Calculated properties

Formula & Symmetry & Case & Method & Remark & Result & measured \\
\hline
TeCl$_{2}$ & P4$_{2}$/mnm & - & r2SCAN+D3(BJ) & doubtful & cell volume per atom 39.0 A^3/atom & - \\
BeMnAsCl & Cm & - & rev-vdW-DF2 & - & cell volume per atom 17.9 A^3/atom & - \\
FeAlO$_{3}$ & R32 & - & HSE03 & - & calculated direct band gap 3.640 eV; maximum site-projected spin moment 3.925 μ_B & - \\
Na2TeO3 & Pma2 & +1.5% uniaxial strain along [100] & GGA-PBEsol & - & largest Na–ligand distance in the first coordination shell 2.521 Å; ⟨ε$_{⊥}$⟩ -0.354 % & - \\
Ta$_{2}$O$_{5}$ & Pmmn & +0.75% [010] uniaxial strain & HSE06@PBE & - & calculated bandgap 4.08 eV & unstrained Ta2O5 (Amm2): band gap = 4.0 eV (powder, diffuse reflectance) \\
HfCoNiSi$_{2}$ & C2 & - & GGA-PBEsol & - & formation energy per atom -0.81 eV/atom & - \\
MnAgRb2F6 & Fm-3m & uniaxial strain ∥ [111]: +0.8% & GGA-PBEsol & - & DOS near E$_{F}$ (about ±0.2 eV) 0.215 states/eV per atom; spin polarization near the Fermi level 100 %; maximum site-projected spin moment 3.333 μ_B; ΔE vs. the undeformed cell 0.124 meV/atom; uniaxial stress σ (positive in tension) 0.320 GPa & - \\
ordered MgZr$_{0.5}$Ti$_{0.5}$O$_{3}$ & P4/mmm & - & GGA-PBEsol & - & m$_{e}$* 0.27 m_0 & - \\